First-principles data

TaPtSe₂Te₂ in P3̄m1, No. 164 / rVV10 / volume per atom 25 Å3/atom
AgAlGeO₄ in I4̄, No. 82, +1.2% biaxial strain in the (001) plane / HLE17 / conduction-band effective mass 0.59 m_0
Magnéli phase V₈O₁₅, +0.75% uniaxial strain along [010] / HSE06 (remark: doubtful) / theoretical energy band gap 0.7 eV
NbPt4Se8Te2 in P3m1 / HSE06+D3(BJ) (remark: doubtful: it includes the strain energy of another functional's geometry) / ΔE_f -0.4 eV atom⁻¹
LuBiO2 in R-3m, +1.5% uniaxial strain along [0001] / r2SCAN / mean transverse strain ε_trans -0.344 %
BaSrYVO₆ in I4̄, No. 82 / r2SCAN (remark: doubtful: two programs disagree under PBEsol) / directionally averaged hole effective mass (harmonic mean) 2.100 m_0
HfZr₃S₆Se₂ in R3̄m, No. 166, on the lattice of TiZr3S6Se2 / MACE-MPA-0+D3(BJ) (machine-learned potential) / G_H 28.39 GPa / isotropic Young's modulus in the Voigt–Reuss–Hill (VRH) scheme 72.83 GPa / stiffness matrix element C11 91.58 GPa / stiffness matrix element C12 32.78 GPa / stiffness matrix element C13 36.17 GPa / stiffness matrix element C33 112.7 GPa
KInP2S7 in C2 / PBEsol / conduction-band effective mass 1.29 m_0
Mg₂HfTiN₄ in P1, No. 1 / PET-OMAD-S (machine-learned potential) / ΔE_f -1.5 eV atom⁻¹
copper gallium telluride (CuGaTe₂) in Pm, No. 6, +0.8% biaxial strain in the (001) plane / r2SCAN+D3(BJ) / unit-cell edge length a 4.182 Å / lattice parameter b 4.153 Å / unit-cell parameter c 6.022 Å / D_calc 6.171 g/cm3 / mean nearest-neighbor separation 2.637 Å / shortest Ga–neighbor distance in the first coordination shell 2.632 Å [observed: unstrained CuGaTe2 (chalcopyrite, I-42d): density = 5.99 g/cm³]
Rb₂SrCaAsP in Pm, No. 6 / HSE06 / theoretical minimum vertical band gap 1.990 eV / directionally averaged hole effective mass (harmonic mean) 1.093 m_0
Pd2CuSn4 in R-3m / HSE06 / theoretical energy band gap 0.0 eV
Sr₂VNbO₆ in C2/m, No. 12, spins ferromagnetic / PBEsol / unit-cell edge length a 9.595 Å / lattice parameter b 5.539 Å / unit-cell parameter c 5.540 Å / D_calc 5.734 g/cm3 / mean nearest-neighbor separation 2.098 Å / lattice angle β of the conventional cell 125.3 °
VPd₃ in P6₃/mmc, No. 194, +0.75% biaxial strain in the (0001) plane / r2SCAN (remark: doubtful) / orbital moment m_orb of the most strongly magnetic element 0.007 μ_B / strain energy E_s 1.867 meV/atom / ⟨σ_∥⟩ (tension positive) 1.985 GPa
CCl4 in C2/c, at 8 GPa / LDA / theoretical energy band gap 3.8 eV
Pb2Hg3Se2Te3 in C2/m / PET-OMat-S (machine-learned potential) / lowest zone-center optical phonon frequency (negative if imaginary) -34.73 cm^-1
Zn₅SeTe₄ in I4̄, No. 82 / WC / theoretical minimum vertical band gap 1.159 eV
NiRhPdGa in F4̄3m, No. 216, +2% biaxial strain in the (001) plane, other dimensions held / LDA / net magnetization 0.2 μB/atom
Cu₃SbS₄ in P4̄3m, No. 215, on the lattice of Cu3AsS4 / TM / density of electronic states g(E) within roughly 0.2 eV on either side of the Fermi level 0.182 states/eV per atom
strontium manganite (SrMnO₃) in R3̄c, No. 167, no spin / PBEsol / unit-cell edge length a 5.293 Å / unit-cell parameter c 12.96 Å / D_calc 6.036 g/cm3 / mean nearest-neighbor separation 2.026 Å
Ir₄CuAuZn₆ in C2/m, No. 12, Immm order / vdW-DF2 / density of electronic states g(E) within roughly 0.4 eV on either side of the Fermi level 0.258 states/eV per atom
Pr₂Zr₂O₅S₂ in I4/mmm, No. 139 / MS-PBEl / volume per atom 18 Å3/atom
Bi₂Ge₃O₉ in P6₃/m, No. 176, +1% biaxial strain in the (0001) plane / M06-SX / theoretical minimum vertical band gap 4.919 eV
Cu2TiSeTe2 in Cmc21 / LDA (remark: doubtful: it includes the strain energy of another functional's geometry) / ΔE_f -0.4 eV atom⁻¹
Pt₂Fe₅Pd in Imm2, No. 44 / PBEsol+DMFT / long-time d-shell moment in the paramagnet (maximum over sites) 2.390 μ_B / largest instantaneous d-electron local moment 2.697 μ_B
WTaMoCo₅ in Cm, No. 8 / PET-OMat-S (machine-learned potential) (remark: without LO-TO splitting) / top zone-centre optical mode 266 cm^-1
Nb₈Cu in I4/mmm, No. 139 / HSE06 / ΔE_f 0.0 eV atom⁻¹
1T-hafnium diselenide in P3̄m1, No. 164, +4.5% uniaxial strain along [1-100] / rev-vdW-DF2 / directionally averaged hole effective mass (harmonic mean) 0.310 m_0 / tension-positive uniaxial stress 4.652 GPa
B3 titanium monocarbide / PET-MAD-S 1.6 (machine-learned potential) / volume per atom 13 Å3/atom [observed: TiC (Fm-3m): volume = 10.13 Å³/atom (diffraction)]
beta-beryllia, -2% uniaxial strain along [100] / LDA / directionally averaged hole effective mass (harmonic mean) 1.374 m_0
CsPdO₆Br in P312, No. 149, +0.75% biaxial strain in the (11-20) plane / r2SCAN / volume per atom 17 Å3/atom
CaCoS₂O₈ in C2/m, No. 12 / BEEF-vdW / net magnetization 0.2 μB/atom